First-principles data

Crystal	Symmetry	Functional	Remark	Result	experiment
Cs$_{2}$CaCoO$_{4}$	I$\bar{4}$, #82	r²SCAN+U	the magnetic order is undecided	largest atom-resolved magnetic moment 3.02 Bohr magnetons; spontaneous magnetization 0.00 T; energy of the lowest non-ferromagnetic order relative to the ferromagnetic state 0.0 meV per magnetic atom	-
lead iodide (PbI$_{2}$)	I$\bar{4}$2d, #122	r²SCAN+rVV10	-	E$_{f}$ -0.5 eV per atom	PbI2 (P-3m1): formation enthalpy -175.5 kJ/mol (standard enthalpy quoted from a thermochemical table)
Ag$_{3}$TeO$_{3}$	R$\bar{3}$, #148	DFT (r2SCAN)	-	V/N 25 A^3/atom	-
RuBe$_{2}$	P$\bar{6}$2m, #189	DFT (r2SCAN)	-	mass per unit volume 6.94 g/cc; cohesive energy of the solid 5.06 eV per atom; N(E$_{F}$) 0.10 per eV per atom	-
Ca4Gd3I17	Cm	DFT (r2SCAN)	-	V/N 47 A^3/atom	-
Tl2HgO2	Pnnm	rev-vdW-DF2	-	E$_{f}$ -0.6 eV per atom	-
LuZn$_{2}$	Imma, #74	DFT (r2SCAN)	-	net magnetic moment μ 0.0 μB/atom	-
AgMg2AlS4	Pmn21	r²SCAN+rVV10	-	E$_{f}$ -1.3 eV per atom	-
Tl2LuYO4	P3m1	HSE06+D3	-	net magnetic moment μ 0.0 μB/atom	-
barium titanium sulfide (BaTiS$_{3}$)	P6$_{3}$mc, #186	hybrid DFT (HSE06)	-	computed energy gap 0.6 eV	BaTiS3 (quasi-1D hexagonal, P63cm): band gap 0.35 eV (polarised infrared transmission)
CsNa2TaSe4	I-42m	DFT (r2SCAN)	-	computed E$_{g}$ (direct) 2.40 eV	-
barium cerate (BaCeO$_{3}$)	Pnma, #62	DFT (r2SCAN)	-	computed energy gap 2.5 eV	band gap 4.1 eV (optical absorption)
InPaO4	C2/c	DD-RSH-CAM with spin-orbit coupling	-	computed energy gap 5.6 eV	-
MnZrO$_{3}$	R3c, #161	DFT (r2SCAN)	-	V/N 12 A^3/atom	-
Na$_{4}$AuSb$_{2}$	R$\bar{3}$m, #166	DFT (r2SCAN)	-	V/N 31 A^3/atom	-
Mn$_{4}$SnTe$_{2}$	I4/mmm, #139	r²SCAN+rVV10	-	net magnetic moment μ 0.0 μB/atom	-
CaMg2N2	P-3m1	DD-RSH-CAM	-	offset of the lowest direct gap above the band gap calculated with DD-RSH-CAM 0.00 eV	-
Sc(OH)2Br	P21/m	DFT (r2SCAN)	-	mass per unit volume 3.80 g/cc; formation energy with respect to competing phases 43 meV atom⁻¹; cohesive energy of the solid 4.65 eV per atom	-
Pd$_{5}$TlSb	P4/mmm, #123	DFT (r2SCAN)	-	mass per unit volume 11.54 g/cc; formation energy with respect to competing phases -8 meV atom⁻¹; cohesive energy of the solid 3.96 eV per atom; N(E$_{F}$) 0.17 per eV per atom	-
K2CaSnO4	P2/m	derived from G0W0 with the Bethe-Salpeter equation (from r²SCAN)	-	computed absolute offset of the optical energy gap from 3.9 eV 0.02 eV	-
LuOF	F-43m	hybrid DFT (HSE06)	-	net magnetic moment μ 0.0 μB/atom	-
Ir$_{2}$HfSi	Cmcm, #63	DFT (r2SCAN)	-	mass per unit volume 16.03 g/cc; cohesive energy of the solid 7.32 eV per atom; N(E$_{F}$) 0.57 per eV per atom	-
CsRb2BiF6	R3	DFT (r2SCAN)	-	net magnetic moment μ 0.0 μB/atom	-
Ca2Ir3Si	P63/mmc	DFT (r2SCAN)	-	net magnetic moment μ 0.0 μB/atom	-